Computed values

AlB2-type scandium diboride (space group P6/mmm, #191) by rev-vdW-DF2 → elastic Debye temperature 1104 K; vs measured: Debye temperature = 790 K (calorimetric)
trigonal ZrHfCN (space group P3m1, #156) by optB88-vdW → elastic Debye temperature 552.6 K
orthorhombic Ge7C (space group Pmn21, #31) by PET-OMAD-S (machine-learned potential) → elastic Debye temperature 343.4 K
orthorhombic GaIn2B2Sb5 (space group Imm2, #44) by MACE-MPA-0 (machine-learned potential) → elastic Debye temperature 208.7 K
Co (space group Fm-3m) by DFT-PBEsol → elastic Debye temperature 529.1 K; vs measured: Debye temperature = 410 K (cubic)
tetragonal TiMoN2 (space group P4/mmm, #123) by DFT-PBEsol → elastic Debye temperature 670.8 K
orthorhombic B4AlP4As (space group Imm2, #44) by MACE-MPA-0 (machine-learned potential) → elastic Debye temperature 603.1 K
rhombohedral TiSi4C5 (space group R3m, #160) by GFN1-xTB (tight binding) → elastic Debye temperature 813.0 K
Al3P2Sb (space group Imm2), on the lattice of Ga3P2Sb by DFT-PBE → elastic Debye temperature 412.4 K
Sn5C3Ge2 (space group Imm2) by PET-OMat-S (machine-learned potential) → elastic Debye temperature 316.9 K
B2 CoTi (space group Pm-3m) by DFT-PBE → elastic Debye temperature 452.4 K; vs measured: Debye temperature = 400 K (from elastic constants, quoted from Siethoff)
hexagonal WP (tungsten monophosphide) (space group P-6m2, #187) by DFT (LDA) → elastic Debye temperature 480.6 K; vs measured: WP (Pnma): Debye temperature = 472 K (single crystal, calorimetric, low-temperature specific heat)
tetragonal TaNbGe2 (space group P4/mmm, #123) by DFT-PBE → elastic Debye temperature 311.1 K
hexagonal TaP (tantalum monophosphide) (space group P-6m2, #187) by DFT-PBEsol → elastic Debye temperature 454.1 K
hexagonal GeTe (germanium(II) telluride) (space group P63/mmc, #194) by DFT-PBEsol → elastic Debye temperature 241.2 K; vs measured: GeTe (rhombohedral, R3m): Debye temperature = 215.3 K (ceramic, 300 K, from elastic constants, derived from ultrasonic sound velocities)
orthorhombic ZnMgO2 (space group Pmc21, #26), in the unit cell of CdZnO2 by DFT-PBEsol → elastic Debye temperature 495.6 K
tetragonal NbHfC2 (space group P4/mmm, #123) by AM05 → elastic Debye temperature 655.3 K
rock salt carborundum by non-SCC DFTB (tight binding) → elastic Debye temperature 1356 K; vs measured: SiC (3C, F-43m): Debye temperature = 1200 K (quoted as acoustic-phonon Debye temperature, approximate)
rhombohedral ScAlO3 (scandium orthoaluminate) (space group R3m, #160) by DFT-PBEsol → elastic Debye temperature 765.7 K
monoclinic Mg4GeSiO8 (space group C2/m, #12) by DFT-PBE → elastic Debye temperature 707.2 K
tetragonal Sc2HgS4 (space group P-42m, #111) by DFT-PBE → elastic Debye temperature 186.4 K
trigonal Ga2PAs (space group P3m1, #156) by DFT-PBEsol → elastic Debye temperature 374.9 K
tetragonal SnSi4Ge5 (space group I-4m2, #119) by GFN1-xTB (tight binding) → elastic Debye temperature 330.9 K
rhombohedral B5P3AsSb (space group R3m, #160) by PET-OMAD-S (machine-learned potential) → elastic Debye temperature 684.0 K
monoclinic Sn2CO6 (space group C2, #5) by DFT (LDA) → elastic Debye temperature 273.5 K
cubic VO2 (vanadium(IV) oxide) (space group Fm-3m, #225) by vdW-DF-cx+U → elastic Debye temperature 742.9 K; vs measured: VO2 (P21/c): Debye temperature = 750 K
orthorhombic SiGe (space group Pmma, #51) by PET-OMAD-S (machine-learned potential) → elastic Debye temperature 404.0 K
tetragonal NaInO (space group P4/mmm, #123) by DFT-PBE → elastic Debye temperature 332.9 K
tetragonal AlZn2Zr (space group P4/mmm, #123), in the unit cell of ZrZn2Ga by DFT-PBE → elastic Debye temperature 426.1 K
orthorhombic Ga4P2AsSb (space group Amm2, #38) by GFN1-xTB (tight binding) → elastic Debye temperature 297.8 K
trigonal MgCd5S3Se3 (space group P3m1, #156) by DFT-PBEsol → elastic Debye temperature 207.2 K
trigonal Al2AsP (space group P3m1, #156) by DFT-r2SCAN → elastic Debye temperature 464.3 K